Computed values

At the HSE06 level, KLaCl₄ (potassium lanthanum chloride) in #123 shows a calculated minimum vertical band gap of 5.637 eV, a modulus of rigidity (Hill average) of 14.02 GPa, an aggregate Young's modulus Y (VRH) of 36.20 GPa, a C11 of 59.80 GPa, a C12 of 31.45 GPa and a C13 of 12.72 GPa.
According to rVV10, C₇H₄BrNO in #4 (pressurized to 4 GPa) has a calculated minimum vertical band gap of 2.346 eV.
According to HSE06, Sn₄GeTe₅ in #139 (-1.5% axial strain in the [001] direction) has a calculated minimum vertical band gap of 0.213 eV.
At the HSE06 level, AlCuSSe in C2/m shows a calculated minimum vertical band gap of 2.011 eV.
According to TPSSh, HgCd₄Se₅ (mercury cadmium selenide) in #82 has a calculated minimum vertical band gap of 1.036 eV.
As measured, PbO (P4/nmm) has a smallest direct gap of 2.84 eV (300 K, optical absorption). According to r2SCAN-L, PbO (lead oxide) in #38 has a calculated minimum vertical band gap of 1.782 eV.
Experiment gives unstrained In2S3 (β, I41/amd) a smallest direct gap of 2.03 eV (300 K, optical). At the CAM-B3LYP level, In2S3 in Cc (-1.5% uniaxial strain along [010]) shows a calculated minimum vertical band gap of 5.390 eV.
At the SCAN level, MgSn2ZnTe4 in Pmm2 shows a calculated minimum vertical band gap of 0.510 eV.